Simulation summary

Calculations on TiTa2NbSi8 (Pmm2) with r²SCAN yield a density of states within about 0.4 eV of the Fermi level of 0.383 states/eV per atom.
With r²SCAN, we obtain for PbCdSeTe (R3m) (on the lattice of PbHgSeTe) a calculated smallest direct gap of 1.163 eV.
Calculations on TaVS5 (#38) with vdW-DF-cx yield a calculated band gap of 0.0 eV.
Calculations on rhombohedral BiAlO3 (initial space group R3c) with GGA-PBEsol yield a density of 8.573 g/cm³, a mean distance to the nearest neighbour of 1.974 Å, a lattice constant a of 5.363 Å, a lattice constant c of 13.25 Å and a shortest distance from Bi to another atom of 2.342 Å. Measurements on it find a density of 8.201 g/cm³ (perovskite, from unit-cell volume) and a = 5.375, c = 13.393 Å (trigonal).
With r²SCAN, we obtain for Zn3InScO6 (#160) a mean electron effective mass of 0.31 electron masses.
Calculations on NaMgBO3 (#15) (-0.5% uniaxial strain parallel to [100]) with GGA-PBE yield a longest distance from Mg to its first shell of neighbours of 2.137 Å and a mean transverse strain of 0.072 %.
Calculations on GeSi3O8 (#65) (under biaxial strain of -3% in the (010) plane) with GGA-PBE yield a volume of 8 Å³ per atom.
With PET-OMAD-S (machine-learned potential), we obtain for InGa3Al2P6 (Cm) a volume of 21 Å³ per atom.
Calculations on Ti3AlGe2 (P63/mmc) with PET-MAD-S 1.6 (machine-learned potential) yield a bulk modulus of 103 GPa.
Calculations on 2H-Si with GFN1-xTB (tight binding) yield a volume of 22 Å³ per atom. In experiments on Si (Fd-3m), the volume is 20.02 Å³/atom (298 K, diffraction).
Calculations on ScInAlN3 (#156) (ordered, space group P3m1, 25% unlike pairs) with r²SCAN yield a density of 5.888 g/cm³, a mean distance to the nearest neighbour of 2.180 Å, a lattice constant a of 3.124 Å and a lattice constant c of 30.53 Å.
With r²SCAN, we obtain for Ge3Sb2S3Te3 (Cm) (+0.75% biaxial strain in the (100) plane) an energy relative to the unstrained cell of 0.529 meV/atom and a mean in-plane stress, positive in tension of 0.457 GPa.